Computed values

crystal  space group  system  measured  theory  remark  result
AgCNS  Pnnm  -  AgCNS (C2/c): band gap = 3.4 eV (powder, nanostructure, diffuse reflectance)  M06-SX  -  computed E_g 3.6 eV
tetragonal ZnPt2Rh  I-4m2  -  -  HSE  -  volume 14 Å³ per atom
orthorhombic AlMo5  Cmmm  -  -  HSE  -  formation energy per atom 0.0 eV per atom
tetragonal SiO2  I-42d  -  -  non-SCC DFTB (tight binding)  -  energy relative to the C2221 phase -5.28 meV atom⁻¹
2H-MoTe2  -  +1% uniaxial strain parallel to [11-20]  unstrained MoTe2 (2H, P63/mmc): band gap = 1.0 eV  r²SCAN+rVV10  -  computed E_g 0.8 eV
orthorhombic PbGe3Si  Imm2  same cell size and shape as SnGe3Si  -  DFT-LDA  -  near-Fermi-level density of states (DOS, window half-width ≈ 0.2 eV) 0.049 states/eV per atom
L12 Pd3V  -  -  -  HSE  doubtful  formation energy per atom -0.4 eV per atom
tetragonal Co2CdP2  I4/mmm  +1.5% biaxial strain parallel to (100)  -  MACE-MPA-0 (machine-learned potential)  -  lowest optical-branch frequency at the BZ center (negative for an imaginary mode) 107.1 1/cm
Ca2HfZrSbP3  Pm  +1% biaxial strain in the (001) plane  -  PET-MAD-S 1.6 (machine-learned potential)  without LO-TO splitting  highest Γ-point phonon frequency 307 1/cm
PtNiSi2  Pmn21  -  -  GGA-PBEsol  -  near-Fermi-level density of states (DOS, window half-width ≈ 0.2 eV) 0.275 states/eV per atom
tetragonal Mo3Ta5  P4/mmm  -  -  HSEsol+SOC  -  near-Fermi-level density of states (DOS, window half-width ≈ 0.2 eV) 0.714 states/eV per atom
InGaAsP  R3m  -  -  r²SCAN  -  formation energy per atom -0.2 eV per atom